Compound	Symmetry	Method	ΔH$_f$ [eV/atom]	measured
Ta$_5$V$_7$B$_8$	Amm2	r2SCAN	-0.78	-
La$_2$Os$_2$I	P$\bar{3}$m1	r2SCAN+rVV10	-0.55	-
LN	Ima2	r2SCAN	-2.66	LiNbO3 (rhombohedral, R3c): formation enthalpy -1342 kJ/mol (powder, 298 K, oxide melt solution calorimetry with thermochemical cycle)
Y$_2$Pt$_3$Zn	P6$_3$/mmc	r2SCAN	-1.12	-